Calculated properties

Compound, Space group, System, Method, Volume [Å³/atom], lab value
Cs2SiS3, C2/m, +2% uniaxial strain along [100], PET-OMat-S (machine-learned potential), 35.5, -
Ga₄Al₂As₃Sb₃, "P3m1, no. 156", -, r²SCAN+D3(BJ), 25.5, -
CaNiO, "P4₂/mmc, no. 131", -, LDA, 13.6, -
In₃GaAs₄, "R3̄m, no. 166", -, r2SCAN, 22.0, -
C₁₀H₂₂, "P1̄, no. 2", at p = 2 GPa, HSE06+D3, 6.5, "C10H22 (P-1) at ambient pressure: volume = 7.93 Å³/atom (150 K, diffraction)"
LaFeSi₃, "I4mm, no. 107", -, MS-PBEl, 16.8, -
TlNaBi₂Ti₄O₁₂, "Amm2, no. 38", -, r2SCAN, 13.3, -
Na2PbGe2Te4, C2/m, -, r2SCAN, 30.1, -